Rh6PtCu (space group C2/m), on the lattice of Rh6NiCu by r2SCAN -> computed band-gap energy 0.0 eV
C12O12Ru4S4 (space group I-43m) by rVV10 -> volume 16 Å^3/atom
CaCoNi3O8 (space group R-3m, #166) by CHGNet 0.3.0 (machine-learned potential) -> bulk modulus K 68 GPa
GaAl7P2As6 (space group Pm, #6), -2% isotropic strain within the (100) plane by HSE06 -> computed band-gap energy 1.9 eV
Li2Al (space group Cmcm, #63), at the lattice parameters of Ti2Al by PBEsol (remark: doubtful: a control may not isolate what it is meant to, or may not be quite as described) -> density of states within about 0.2 eV of the Fermi energy 0.343 states/eV per atom
Ag2CrSe2F (space group Pmmn, #59), AFM, alternating (010) planes by PBEsol -> highest spin moment of any atom 2.701 μ_B, ΔE vs. ferromagnetic start 63.00 meV per Cr atom
lead metastannate (space group I4/mcm, #140), -1.5% isotropic strain within the (001) plane by LAK -> computed lowest direct band-gap energy E_dir 3.376 eV [experimental value: unstrained PbSnO3 (Fd-3m): band gap = 2.8 eV (powder, UV-vis diffuse reflectance)]
TiWCo5Pt (space group Pmm2, #25) by HSE06 -> lowest zone-center optical phonon frequency (negative if imaginary) 115.1 cm^-1
Rb2InGaAs2O (space group Cm, #8) by DD-RSH-CAM -> computed band-gap energy 1.8 eV
beta-cristobalite-type GeO2 (space group I-42d) by r2SCAN -> volume 16 Å^3/atom [experimental value: GeO2 (P42/mnm): volume = 9.26 Å³/atom (diffraction)]
Cd2ZnSSe2 (space group Cmc21, #36), uniaxially strained by -1.2% along [100] by r2SCAN50 -> computed band-gap energy 4.5 eV
calcium thiosilicate (space group P21/m, #11) by vdW-DF-C09 -> electron band mass 0.63 m_e
Ta3TiMn8Al4 (space group Pm-3m, #221) by PBEsol -> magnetic moment per atom 0.6 μB per atom
LiZn2AlSe4 (space group I-4, #82) by SevenNet-l3i5 (machine-learned potential) -> enthalpy of formation -0.9 eV/atom
Ag2SiO3 (space group P212121) by r2SCAN -> electron band mass 0.50 m_e
K2SF2Cl4 (space group I4/mmm), on the lattice of K2SeF2Cl4 by WC -> electron band mass 0.97 m_e